According to TM, Ti4S5 [I4/m] has a mean atomic volume of 16 Å^3/atom.
At the PET-OMAD-S (machine-learned potential) level, Be3CdTe4 [Cm] shows a bulk modulus K of 53 GPa.
According to HSE06, RaPbSeO6 [P312] has a calculated energy band gap of 2.9 eV.
According to vdW-DF-cx, F4In2Sr [I4/mmm] has a mean atomic volume of 19 Å^3/atom.
At the PBEsol level, Y2Se3 [C2/m] (+3% biaxial strain in the (001) plane) shows a strain energy per atom of 12.99 meV atom⁻¹ and a mean biaxial stress (tension positive) of 2.399 GPa.
According to AM05, ordered Al1.5Ga0.5O3 [Pc] has a calculated minimum direct band gap of 4.580 eV. Measurements on Al1.5Ga0.5O3 (alloy, R-3c) find a band gap of 7.88 eV (film, XPS energy-loss onset).
At the PBEsol level, Zr5Ir [Cmmm] shows a lowest zone-centre optic mode frequency (negative when imaginary) of 100.8 1/cm.
At the r²SCAN level, InGeSb [P213] shows a formation energy from the elements of 0.2 eV per atom.
According to WC, Mg2Mn2Ti [I4/mmm] (remark: doubtful) has a net magnetization of 1.0 μB per atom.
At the MACE-MPA-0 (machine-learned potential) level, ordered GaTe0.5Se0.5 [P4mm] shows a formation energy from the elements of -0.3 eV per atom.
At the HISS level, BaPt2Zn2 [I4/mmm] (at 3 GPa) shows a calculated energy band gap of 0.0 eV.
According to r2SCAN+rVV10, ordered VS1.5Se0.5 [Pm] has a calculated energy band gap of 0.0 eV.
According to HSE06, CGaNbTi [P63mc] has a formation energy from the elements of -0.8 eV per atom.
According to HSE06, Mg6ScY [P4/mmm] has a calculated energy band gap of 0.0 eV.
At the BEEF-vdW level, MgSc2O4 [Imma] shows a formation energy from the elements of -3.3 eV per atom.
According to WC, CdGa2Zr [P4/mmm] (at 1.5 GPa) has a DOS near E_F (about ±0.2 eV) of 0.307 states/eV per atom and a Fermi-surface average of v_F of 7.412 10⁵ m/s.